DFT results

[HSEsol] Ti4CoNi8Al3 [P4/mmm, #123], under an applied pressure of 8 GPa (remark: doubtful): average volume per atom = 11.7 Å³/atom
[r²SCAN] AgZnCdTlS4 [Ama2, #40]: average volume per atom = 23.9 Å³/atom
[PET-OMat-S (machine-learned potential)] FeCoPtNi [Pmmm, #47]: average volume per atom = 12.4 Å³/atom
[MACE-MPA-0 (machine-learned potential)] PbO [Fm-3m]: average volume per atom = 18.3 Å³/atom [measured: PbO (P4/nmm): volume = 19.64 Å³/atom (2 K, diffraction)]
[GGA-PBEsol] SrCaPd2Cd4Si2 [C2]: average volume per atom = 21.1 Å³/atom
[EAM (force field)] W2Pt2AlCu [P21/m, #11], biaxial ε∥ = -2%, (001) plane: average volume per atom = 15.2 Å³/atom
[PET-OMat-S (machine-learned potential)] La2WO6 [C2/m, #12]: average volume per atom = 15.0 Å³/atom [measured: La2WO6 (Pmn21): volume = 15.04 Å³/atom (298 K, diffraction)]
[BEEF-vdW] Ni4Au3 [I4/mmm] (remark: doubtful: it relaxed to a cell whose proportions differ from the given one's by over 8%): average volume per atom = 14.3 Å³/atom
[r2SCAN-L] HfCuIn [P-62m, #189], biaxial ε∥ = +0.5%, (0001) plane: average volume per atom = 18.3 Å³/atom
[OFR2] ThCr2Si2-type BaPd2As2 [I4/mmm], at 3 GPa: average volume per atom = 20.1 Å³/atom
[LDA] diindium triselenide (In2Se3) [R-3m, #166], under an applied pressure of 2 GPa: average volume per atom = 23.2 Å³/atom [measured: In2Se3 (R-3m) at ambient pressure: volume = 27.85 Å³/atom (diffraction)]
[HSE] IrCoZn6 [Pmm2, #25]: average volume per atom = 13.4 Å³/atom
[r²SCAN] Mn5Si2 [C2/m, #12] (remark: doubtful): average volume per atom = 11.4 Å³/atom [measured: Mn5Si2 (P41212): volume = 12.35 Å³/atom (diffraction)]
[SevenNet-0 (machine-learned potential)] Be4CdSe5 [P3m1, #156]: average volume per atom = 19.6 Å³/atom
[GGA-PBEsol] InBi [P4/nmm], -2% uniaxial strain along [110] (remark: doubtful: it relaxed to a cell whose proportions differ from the given one's by over 8%): average volume per atom = 29.0 Å³/atom [measured: unstrained InBi (P4/nmm): volume = 29.88 Å³/atom (diffraction)]
[GGA-PBEsol] ScZrP2 [P4/mmm, #123]: average volume per atom = 17.9 Å³/atom
[r²SCAN] CuCN [P6mm], +2.4% biaxial strain in the (11-20) plane: average volume per atom = 16.4 Å³/atom
[rev-vdW-DF2] Al2SeSCl2 [Pm, #6], -2.4% uniaxial deformation along [010]: average volume per atom = 24.3 Å³/atom
[GGA-PBEsol] sodium yttrium oxide (NaYO2) [P63/mmc, #194], under an applied pressure of 10 GPa: average volume per atom = 12.6 Å³/atom [measured: NaYO2 (C2/c) at ambient pressure: volume = 13.62 Å³/atom (diffraction)]
[GGA-PBEsol] U2W [I4/mmm]: average volume per atom = 18.5 Å³/atom
[r²SCAN] NbV3Co4Si4 [Pm, #6]: average volume per atom = 12.1 Å³/atom
[rSCAN] Ir3CuN [Pm-3m, #221]: average volume per atom = 13.1 Å³/atom
[TM] ScAuAg [P4/mmm]: average volume per atom = 18.1 Å³/atom
[rigid-ion Morse (force field)] SZO (SrZrO3) [Pnma, #62], +1.2% uniaxial deformation along [100]: average volume per atom = 14.1 Å³/atom [measured: unstrained SrZrO3 (Pnma): volume = 13.79 Å³/atom (diffraction)]